First-principles data

ordered Ga0.5Al0.5N (space group No. 156), substitutional carbon impurity at the nitrogen site (next to 3 Al and 1 Ga), substitution level 1/18 | r²SCAN (remark: doubtful: it includes the strain energy of another functional's geometry) | substitution energy E_sub: 4.80 eV
In3P2Sb (space group No. 156), substitutional sulfur impurity at the antimony site, substitution level 1/4 | PBEsol (remark: doubtful) | substitution energy E_sub: -0.71 eV
AlCu (space group R-3m), Zn substituting for Al, 1 in 16 | PBE+D3 (remark: doubtful: it includes the strain energy of another functional's geometry) | substitution energy E_sub: 0.17 eV
In (110) surface (space group No. 139), 4.9 Å thick | r²SCAN | vacuum work function: 4.19 eV [expt.: In (I4/mmm): work function = 4.02 eV]
InGaBi2 (space group P42/nmc), (001) surface, 19.7 Å film | PW91 | vacuum work function: 4.23 eV
modderite (CoAs) | PBE | mean density of states in a window of roughly ±0.4 eV centred on EF: 0.579 states/eV per atom | highest spin magnetic moment among all atomic sites: 0.257 Bohr magnetons
ordered NiSi0.5Ge0.5 (space group No. 26) | PET-OMat-S (machine-learned potential) | G_VRH: 56.87 GPa | VRH-averaged elastic modulus E: 151.2 GPa
ScGe2SbTe5 (space group P3m1) | rev-vdW-DF2 | calculated largest spacing between adjacent energy levels near the Fermi level: 0.417 eV | calculated highest occupied to lowest unoccupied eigenvalue gap: 0.417 eV
VNbO4 (space group No. 113) | PBEsol | magnetization M: 0.33 Bohr magnetons per atom
TaSnSe4 (space group No. 10), nanosheet, 1-layer slab | PBE+D3(BJ) | mean density of states in a window of roughly ±0.2 eV centred on EF: 0.423 states/eV per atom
2H-WSSe, nanosheet, 2-layer | HSE06 (remark: doubtful) | EA: 3.12 eV
LiH2N (space group No. 70), substitutional silicon impurity at the nitrogen site, 25% Si substitution | PBE | net spin magnetisation per cell: 1 Bohr magnetons | highest spin magnetic moment among all atomic sites: 0.246 Bohr magnetons
LaNiC2 (space group Amm2), (010) surface, 6.9 Å film | r²SCAN (remark: doubtful: it includes the strain energy of another functional's geometry) | surface energy per unit area: 1.70 J/m^2
ordered Sc0.8In0.2N (110) surface (space group No. 12), 12.1 Å thick | HSEsol | calculated direct band gap: 1.728 eV
LaCuOSe (100) surface (space group No. 129), 4.0 Å thick | PBE+D4+U (remark: doubtful: it includes the strain energy of another functional's geometry) | surface energy per unit area: 0.94 J/m^2
BiSb3SeTe5 (space group No. 8), neutral antisite selenium on the tellurium sublattice (site 4 of 5), cell size N_atoms = 30 | HSE06@PBE | calculated largest spacing between adjacent energy levels near the Fermi level: 0.646 eV | calculated highest occupied to lowest unoccupied eigenvalue gap: 0.646 eV
YGa2 (space group No. 191), neutral native gallium interstitial, 24-atom cell, Y-rich growth conditions | r²SCAN (remark: doubtful: it includes the strain energy of another functional's geometry) | E_form: 2.71 eV
hcp Pd (0001) surface (space group No. 194), 11.4 Å thick | PET-OMat-S (machine-learned potential) | surface energy per unit area: 1.20 J/m^2 [expt.: Pd (fcc, Fm-3m): mean surface energy = 2.1 J/m²]
SrCuNiAs2 (100) surface (space group No. 119), 8.3 Å thick | LDA | calculated band-gap energy: 0.00 eV
Li4CaN2 (space group No. 141) | PBEsol | mean atomic volume: 12.6 Å^3/atom
ordered Ba0.25Sr0.75SnO3 (space group No. 229) | rigid-ion Morse (force field) | Debye temperature (elastic): 518.0 K
ordered MgGe0.5Si0.5N2 (space group No. 7) | PBEsol | hole effective mass mh* harmonically averaged over directions: 1.633 mₑ
orthorhombic InS (space group No. 58) | PET-MAD-S 1.6 (machine-learned potential) | mean atomic volume: 24.7 Å^3/atom [expt.: volume = 23.29 Å³/atom (diffraction)]
Ag2S (space group No. 63) | r2SCAN+D3(BJ)-ATM (remark: doubtful: it includes the strain energy of another functional's geometry) | ΔHf: -0.12 eV/atom [expt.: Ag2S (α): formation enthalpy = -32.6 kJ/mol (298.15 K)]
ZrWN2 (space group No. 187), substitutional boron impurity at the nitrogen site (next to 3 W and 2 Zr), substitution level 1/16 | PBEsol (remark: doubtful) | substitution energy E_sub: 0.92 eV
Ga5AlP6 (space group No. 21) | r²SCAN | lattice parameter a: 5.459 Å | cell length b: 16.35 Å | c-axis lattice parameter: 5.459 Å
TaNb (space group Cmmm), (010) surface, 4.6 Å film | PBEsol | vacuum work function: 4.61 eV
CaPd2P2 (space group No. 139) | PBEsol | mean density of states in a window of roughly ±0.2 eV centred on EF: 0.361 states/eV per atom
ordered CdS0.5Se0.5 (110) surface (space group No. 123), 5.5 Å thick | LDA | surface energy per unit area: 0.38 J/m^2
SnSi2Ge3 (space group P3m1), neutral Ge-on-Sn antisite, 24-atom cell, from the pure elements | LAK (remark: doubtful: it includes the strain energy of another functional's geometry) | E_form: -0.60 eV
ordered AlP0.25As0.75 (space group No. 38), neutral arsenic vacancy (site 2 of 2), 32-atom supercell, referenced to the pure elements | r2SCAN+D3(BJ) (remark: doubtful: it includes the strain energy of another functional's geometry) | E_form: 4.73 eV
ReSTe (001) surface (space group No. 216), 5.1 Å thick | RPBE | vacuum work function: 4.63 eV